Mo3WTi2C6 [P-3m1] by r2SCAN+SOC => V/N 10.2 Å³ per atom
CoMn2Si3 [Cmmm, No. 65] by r2SCAN meta-GGA => V/N 13.4 Å³ per atom
Cu2ZnSiS2Te2 [C2] by PET-MAD-S 1.6 (machine-learned potential) => V/N 21.9 Å³ per atom
AuCoO2 [P63/mmc], -1.5% uniaxial strain along [0001] by PET-OMat-S (machine-learned potential) => V/N 11.1 Å³ per atom
PbSiOSe2 [P212121] by SOGGA => V/N 24.0 Å³ per atom
Zn7InN2 [P4/mmm] by DFT (PBEsol) => V/N 14.1 Å³ per atom
In4NP2As [Pm, No. 6] by DFT (PBEsol) => V/N 23.1 Å³ per atom
6H-carborundum [P63mc, No. 186], started as P63mc by WC => V/N 10.5 Å³ per atom; vs lab value: volume = 10.36 Å³/atom (6-layer polytype, diffraction)
C16H6Cl2N4 [P21/c, No. 14], at 2 GPa by rVV10 => V/N 10.1 Å³ per atom; vs lab value: C16H6Cl2N4 (P21/c) at ambient pressure: volume = 11.69 Å³/atom (296 K, diffraction)
PtFe3 [P4/mmm, No. 123] by PET-OMat-S (machine-learned potential) => V/N 12.9 Å³ per atom; vs lab value: PtFe3 (Pm-3m): volume = 14.49 Å³/atom (diffraction)
ZnBa2S3 [Pnma, No. 62] by r2SCAN meta-GGA => V/N 26.9 Å³ per atom; vs lab value: volume = 26.74 Å³/atom (diffraction)
YTi2N3 [I4/mmm] by r2SCAN meta-GGA => V/N 11.3 Å³ per atom